Calculated properties

In the lab, Ge2N2O (Cmc21) shows a volume of 13.68 Å³/atom (diffraction). GGA-PBEsol gives orthorhombic Ge₂N₂O (Cmc2₁, #36) a V/N of 14.0 Å3/atom.
r²SCAN predicts that monoclinic TiMoTaC₃ (C2, #5) has a V/N of 10.6 Å3/atom.
In experiments on CB4Cl6O (R3m) at ambient pressure, the volume is 22.69 Å³/atom (292 K, diffraction). LDA predicts that CB4Cl6O (R3m) (at 1 GPa) has a V/N of 18.2 Å3/atom.
rev-vdW-DF2 gives monoclinic As₂SSe₂ (C2/m, #12) (at p = 1 GPa) a V/N of 22.3 Å3/atom.